Simulation summary

monoclinic hafnium tin oxide (Hf3SnO8) (P2), Ta_Hf (site 1 of 3), sublattice concentration 1/6 by HSE06 hybrid DFT (remark: doubtful: it includes the strain energy of another functional's geometry) → substitution energy E_sub 3.59 eV
orthorhombic Ag2SrGeS4 (I222) by DD-RSH-CAM → calculated largest gap near E_F 1.913 eV, calculated HOMO-LUMO gap 1.913 eV; vs lab value: Ag2SrGeS4 (tetragonal Ag2BaGeS4 type, I-42m): band gap = 1.73 eV (powder, diffuse reflectance)
rhombohedral nickel cadmium fluoride (NiCdF6) (R-3), neutral Ni_i, 32 atoms/cell by PBEsol+SOC → total spin moment m_s of the cell 4.005 Bohr magnetons, highest spin moment of any atom 1.575 Bohr magnetons, largest orbital moment magnitude on any atom 0.142 Bohr magnetons
delta-Al3Pd2, (11-20) face, 6.3-Å-thick slab by r2SCAN meta-GGA (remark: doubtful: the k-mesh, or the interpolation on it, may be too coarse) → electronic DOS in a window of about ±0.2 eV centered on the Fermi energy 0.444 states/eV per atom
orthorhombic Hf-Cr-Al compound HfCrAl4 (Pmma), (001) face, 19.7-Å-thick slab by DFT (PBEsol) → calculated bandgap 0.00 eV
Cu2ZnO3 (Pmmn) by WC → calculated bandgap 0.00 eV
RbGeF2Cl (P21/m), (010) surface, 15.0 Å film by DFT (PBEsol) → valence band maximum below the vacuum level 5.66 eV
Zn2CdHg2Se2Te3 (Cm) by HSE06 hybrid DFT → atomic volume 30.3 Å³/atom
Ag4GeSb3Te8 (R-3m), P substituting for Te (next to 3 Ag and 3 Sb), 1 in 16 by r2SCAN meta-GGA → length of lattice vector a 8.497 Å, lattice parameter c 20.77 Å, mean dopant-site bond length (CN = 6) 2.762 Å, atomic volume change ΔΩ/Ω_0 -1.877 %
tetragonal Cs4OBr2 (I4/mmm) by HSE06 hybrid DFT → mass per unit volume 3.803 g/cm³, mean nearest-neighbour (NN) spacing 3.106 Å, length of lattice vector a 5.832 Å, lattice parameter c 18.16 Å, mean nearest-neighbour (NN) separation for cesium 2.847 Å
cubic Ba-Ga-Sn compound Ba2GaSn6 (Fm-3m), Si_Ga, sublattice concentration 1/4 by optB88-vdW (remark: doubtful: it includes the strain energy of another functional's geometry) → substitution energy E_sub 1.07 eV
MgZr2In5 (Pbam), Pb substituting for In (site 2 of 3), 1 in 20 by DFT (PBEsol) → substitution energy E_sub 0.75 eV